Crystal, Symmetry, Functional, Volume [Å³/atom], lab value
BiAlO3, P4mm, r2SCAN meta-GGA, 11.8, -
CsN3·H2O, Pnma, r2SCAN meta-GGA, 17.8, -
RbYHgS3, P21/m, r2SCAN+rVV10, 28.5, -
Rb2PdI6, I4/mmm, r2SCAN+rVV10, 38.7, Rb2PdI6 (Fm-3m): volume 38.87 Å³/atom (diffraction)
Ti5Tc2C4, I4/mmm, r2SCAN meta-GGA, 11.6, -
Li2HgAl, P4/mmm, DFT (PBEsol), 16.0, -
Cs2HfBrCl5, Cm, r2SCAN meta-GGA, 32.2, -
C54 NbSi2, -, DFT (PBEsol), 14.4, NbSi2 (P6222): volume 14.60 Å³/atom (diffraction)
La2C2S, C2/m, DFT (PBEsol), 19.7, -
LiPt2Cu, P2/m, r2SCAN meta-GGA, 13.6, -
LiY2TcH6, Fm-3m, r2SCAN meta-GGA, 9.7, -
NaSeH, R3m, r2SCAN+rVV10, 18.8, -
YGaCCl2, R3m, rev-vdW-DF2, 19.7, -
InAlTeO6, P312, r2SCAN meta-GGA, 11.1, -
CuScTe2, P63mc, DFT (PBE), 26.4, -
CsTlSeS2, Cc, r2SCAN+rVV10, 30.0, -
Li2MgSi, Fm-3m, r2SCAN meta-GGA, 15.2, -
AgGeI3, P6_322, r2SCAN+rVV10, 32.6, -
MgMn2N2, C2/m, r2SCAN meta-GGA, 10.5, -
BaPb2I6, P-31m, r2SCAN+rVV10, 45.5, -
PtAsS, P213, r2SCAN meta-GGA, 17.9, -
Sn2TeCl2, C2/m, r2SCAN+rVV10, 30.0, -
Nowotny–Juza LiMgAs, -, HSE06 hybrid DFT, 19.5, -
Tl5Se2Br, I4/mcm, r2SCAN+rVV10, 30.0, -